Simulation summary

Compound & Symmetry & experimental value & Method & Result \\
\hline
SrAu₃Sb & Cmcm, No. 63 & - & r2SCAN+rVV10 & N(EF) with SOC 0.35 per eV per atom \\
Ba₃AsP & Cmmm, No. 65 & - & r2SCAN+rVV10 & c-axis hole effective mass 0.13 m_0; hole effective mass along [010] 0.66 m_0; hole eff. mass (a direction) 1.3 m_0 \\
Ag4Cu3F10 & I4/mmm & - & DFT-HSE06 & theoretical direct gap Eg^dir 2.70 eV \\
RhIrGe₂ & Pmn2₁, No. 31 & - & DFT-r2SCAN & ħω_p 4.71 eV; vF,rms 5.27 ×10⁵ m/s; electrical resistivity times electron MFP 12.3 ×10⁻¹⁶ Ω m²; plasma frequency along the direction where it is lowest 3.03 eV; maximum Drude plasma frequency 6.27 eV; figure of merit ρλ along the optimal transport axis 7.52 ×10⁻¹⁶ Ω m² \\
PbSn₃Cl₈ & Pm-3m, No. 221 & - & r2SCAN+rVV10 & average partial charge on lead by Bader partitioning 1.38 e; average partial charge on tin by Bader partitioning 1.39 e; average partial charge on chlorine by Bader partitioning -0.70 e \\
Ta3Mn3C & I41md & - & DFT-r2SCAN & average partial charge on tantalum by Bader partitioning 1.01 e; average partial charge on manganese by Bader partitioning -0.30 e; average partial charge on carbon by Bader partitioning -2.11 e \\
ScTaSn & P4/nmm, No. 129 & - & DFT-r2SCAN & logarithmic volume derivative of the magnetic moment 0.10; bulk modulus under hydrostatic loading 110 GPa \\
Ti₄CuGe₃ & I4/mcm, No. 140 & - & DFT-r2SCAN & EFG Vzz (Ti) -1.91 ×10²¹ V/m²; Ti quadrupolar asymmetry parameter ηQ 0.61; magnitude of CQ(Ti) 11.4 MHz; highest-frequency Ti NQR line 2.35 MHz; EFG Vzz (Cu) -2.07 ×10²¹ V/m²; Cu quadrupolar asymmetry parameter ηQ 0.00 \\
Ti4C2S & Cmcm & - & DFT-r2SCAN & ratio of absorption cross-section to particle volume for a small sphere suspended in water at wavelengths of 400 to 700 nm 16 μm²/μm³; ratio of absorption cross-section to particle volume for a small sphere suspended in water at wavelengths of 700 to 1350 nm 5.6 μm²/μm³ \\
CsVH₂Br₈ & P-1, No. 2 & - & r2SCAN+rVV10 & formation energy per atom -0.82 eV atom⁻¹ \\
Mg₂Co & I4/mcm, No. 140 & - & DFT-r2SCAN & number of 3d electrons per cobalt atom in filled states 8.1; DOS-weighted average of E − EF over occupied Co 3d states -1.78 eV \\
La2CoMnO6 & R-3 & - & r2SCAN+U & electron eff. mass (ab plane) 1.5 m_0; me* along c 1.1 m_0 \\
ZrNiP & P-6m2, No. 187 & - & DFT-r2SCAN & ε′(633 nm) 6.6; imaginary dielectric function ε2(633 nm) 14 \\
LaRhIn & P-62m, No. 189 & - & DFT-r2SCAN & volume 23.2 A^3/atom \\
Ba3SnP3 & P21/c & - & r2SCAN+rVV10 & hole effective mass mh* at 2° from the (100) normal 0.32 m_0; hole effective mass along [010] 0.61 m_0; hole eff. mass (2° from c) 2.3 m_0 \\
Nb₃Ag₂ & I4/mmm, No. 139 & - & DFT-r2SCAN & average interband contribution to Im(ε) in the 800–2500 nm range 39 \\
SrFeO₂Br & C2/m, No. 12 & - & r2SCAN+U & ⟨V_Bader⟩(Sr) 18.1 Å^3; ⟨V_Bader⟩(Fe) 9.1 Å^3; ⟨V_Bader⟩(O) 15.1 Å^3; ⟨V_Bader⟩(Br) 38.2 Å^3 \\
UVSe₃ & Pnma, No. 62 & - & DFT-r2SCAN & EFG Vzz (V) 1.57 ×10²¹ V/m²; V quadrupolar asymmetry parameter ηQ 0.81; magnitude of CQ(V) 1.97 MHz; highest-frequency V NQR line 0.393 MHz \\
TaMnFeCo & F-43m, No. 216 & - & DFT-r2SCAN & logarithmic volume derivative of the magnetic moment 0.93; bulk modulus under hydrostatic loading 207 GPa \\
Sc2WNi9 & P4/mmm & - & DFT-r2SCAN & average partial charge on scandium by Bader partitioning 1.51 e; average partial charge on tungsten by Bader partitioning 0.81 e; average partial charge on nickel by Bader partitioning -0.42 e \\
Pd₈Ga₂Ge & C2/m, No. 12 & - & DFT-r2SCAN & worst-axis resistivity scaling figure of merit ρ0 × λ 20.5 ×10⁻¹⁶ Ω m² \\
potassium hydrogen cyanamide & P2₁2₁2₁, No. 19 & volume = 14.52 Å³/atom (diffraction) & r2SCAN+rVV10 & volume 13.9 A^3/atom \\
LaMg11In & C2/m & - & DFT-r2SCAN & EFG Vzz (La) 3.79 ×10²¹ V/m²; La quadrupolar asymmetry parameter ηQ 0.31; magnitude of CQ(La) 18.9 MHz; highest-frequency La NQR line 4.01 MHz; EFG Vzz (In) -3.83 ×10²¹ V/m²; In quadrupolar asymmetry parameter ηQ 0.82 \\
EuHgSnS₄ & Ama2, No. 40 & - & r2SCAN+rVV10 & electron effective mass 0.50 m_0 \\
Mg2Ag4ZnGa2 & C2/m & - & DFT-r2SCAN & worst-axis resistivity scaling figure of merit ρ0 × λ 14.8 ×10⁻¹⁶ Ω m² \\
K4VP2S9 & Pna21 & - & r2SCAN+rVV10 & EFG Vzz (V) 7.92 ×10²¹ V/m²; V quadrupolar asymmetry parameter ηQ 0.04; magnitude of CQ(V) 9.96 MHz; highest-frequency V NQR line 2.13 MHz \\
YSc2AgC & P4/mmm & - & DFT-r2SCAN & elastic constant C11 197 GPa; elastic constant C12 59.7 GPa; elastic constant C13 35.6 GPa; elastic constant C33 181 GPa; elastic constant C44 51.8 GPa; elastic constant C66 47.8 GPa \\
ordered Hf₀.₅Ti₀.₅Zn & Fm-3m, No. 225 & - & DFT-r2SCAN & number of 5d electrons per hafnium atom in filled states 3.8; DOS-weighted average of E − EF over occupied Hf 5d states -2.05 eV; number of 3d electrons per titanium atom in filled states 3.1; DOS-weighted average of E − EF over occupied Ti 3d states -1.35 eV; number of 3d electrons per zinc atom in filled states 9.9; DOS-weighted average of E − EF over occupied Zn 3d states -7.41 eV \\
Cs₂Pt(CN)₄Cl₂ & C2/c, No. 15 & - & DFT-r2SCAN & theoretical smallest direct gap including spin–orbit coupling (SOC) 3.03 eV \\
Pd₄Te & P-42₁c, No. 114 & - & DFT-r2SCAN & reflectance (λ = 450 nm) 47 %; reflectance (λ = 550 nm) 51 %; reflectance (λ = 633 nm) 51 %; reflectance (λ = 650 nm) 52 % \\
PrRuSn & Pnma, No. 62 & - & DFT-r2SCAN & shortest Ru–Sn bond length 2.67 angstrom; shortest Pr–Ru bond length 3.05 angstrom \\
PdUSe₄ & P2/m, No. 10 & - & DFT-HSE06 & theoretical direct gap Eg^dir 0.32 eV \\